rev-vdW-DF2 gives cubic HfSrO₃ in Pm3̄m a softest optical mode frequency at q = 0 (negative if unstable) of 58.71 cm^-1.
GGA-PBEsol predicts that Al₄Hf₈CN₃ in P3̄m1 ((0001)-plane biaxial strain: +4.5%) has an atomic volume of 16.5 A^3/atom.
PBE+D3(BJ) predicts that Ga₅Te₃S₂ in I4/mmm (under an applied pressure of 1 GPa) has an atomic volume of 21.9 A^3/atom.
PET-MAD-S 1.6 (machine-learned potential) predicts that the scandium gallium nitride ScGaN₂ in R3̄m ((0001)-plane biaxial strain: -1%) has a strain energy of 3.563 meV per atom and a mean in-plane stress (negative in compression) of -5.614 GPa.
LDA predicts that In3ScN4 in P3m1 has an effective mass of electrons of 0.11 m_0.
Stillinger-Weber (force field) predicts that Hg₂STe in P4̄m2 has an atomic volume of 29.1 A^3/atom.
MACE-MPA-0+D3(BJ) (machine-learned potential) gives Bi2O2Se in I4/mmm (+4.5% uniaxial strain along [001]) an atomic volume of 18.9 A^3/atom. When unstrained Bi2O2Se (I4/mmm) is measured, the volume is 18.49 Å³/atom (diffraction).
GGA-PBEsol predicts that Zn₆S₅Se in P4̄m2 (uniaxially strained by +4.5% along [110], zero transverse strain) has an average nearest-neighbor distance ⟨dNN⟩ of 2.368 Å, a d_min(S–first shell) of 2.360 Å and a maximum distance from S to its first-shell neighbors of 2.362 Å.
GGA-PBE predicts that the chromium palladium germanide CrPdGe in Pnma has a lattice parameter along the a axis of 6.211 Å, a cell length b of 3.896 Å and a c of 7.677 Å.
GGA-PBE gives a 2D sheet of cadmium iodide CdI₂ (biaxially strained in plane by +1%) a harmonic mean of the directional hole effective masses of 0.684 m_0, a strain energy of 0.950 meV per atom and a mean in-plane stress (σxx + σyy)/2 (negative in compression) of 0.313 N/m.
GGA-PBE predicts that the hafnium zirconium nitride Hf₃ZrN₄ in Imm2 ([010] axis strained uniaxially by +2%) has an atomic volume of 11.9 A^3/atom.
GGA-PBE predicts that Al4P3As in Amm2 has a harmonic mean of the directional hole effective masses of 0.306 m_0, a shear modulus (VRH average) of 45.22 GPa, a Young's modulus (Voigt–Reuss–Hill average) of 113.8 GPa, a Poisson's ratio (Voigt–Reuss–Hill average) of 0.259 and a Vickers hardness predicted by an empirical model of 6.829 GPa.
GGA-PBE gives a 2D sheet of indium selenide InSe (biaxially strained in plane by -1.5%) an effective mass of electrons of 0.19 m_0.
optB88-vdW gives TeSe in F-43m a N(E) within ~0.2 eV of EF of 0.958 states/eV per atom and an average Fermi velocity of 4.706 10⁵ m/s.
GGA-PBEsol predicts that the strontium palladium oxide Sr₂PdO₃ in Immm ([001] axis strained uniaxially by +2%) has a strain energy of 3.929 meV per atom and a σ (uniaxial, tension positive) of 4.271 GPa.
GGA-PBE gives the lithium beryllium arsenide LiBeAs in P4/nmm a formation energy of -0.49 eV atom⁻¹.
HSE predicts that SiSn in Imm2 has a computed Eg (direct) of 0.221 eV.
GGA-PBE predicts that SnHf₂SiO₈ in I4̄m2 ((100)-plane biaxial strain: +2%) has an atomic volume of 12.4 A^3/atom.
GGA-PBEsol gives ZnLa₄As₄O in P4̄3m ((001)-plane biaxial strain: -3%) a strain energy of 21.74 meV per atom and a mean in-plane stress (negative in compression) of -4.947 GPa.
PBE+D3(BJ) predicts that the tantalum vanadium oxide TaVO₅ in P2₁/m (under +1.2% shear between [100] and [010]) (remark: doubtful: the cell may not be fully relaxed) has an average nearest-neighbor distance ⟨dNN⟩ of 1.793 Å and a maximum distance from O to its first-shell neighbors of 2.112 Å.
GGA-PBE predicts that the lanthanum yttrium oxide La₅YO₉ in R3 ((0001)-plane biaxial strain: +3.6%) has an atomic volume of 16.6 A^3/atom.
PBE+D3(BJ) gives MoTaS₂Se₂ in P6̄m2 ([11̄00] axis strained uniaxially by -1.5%) a lattice parameter along the a axis of 3.256 Å, a c of 12.33 Å, a density of 7.251 g/cm³, an average nearest-neighbor distance ⟨dNN⟩ of 2.485 Å, a d_min(Mo–first shell) of 2.517 Å and a maximum distance from Mo to its first-shell neighbors of 2.529 Å.
GGA-PBE gives SnMg₂SiN₄ in I4̄ (remark: without LO-TO splitting) a highest-frequency Γ mode without LO–TO splitting of 750 cm^-1.
GGA-PBEsol predicts that CdZnO2 in P3m1 (on the lattice of HgZnO2) has a computed electronic band gap of 0.00 eV.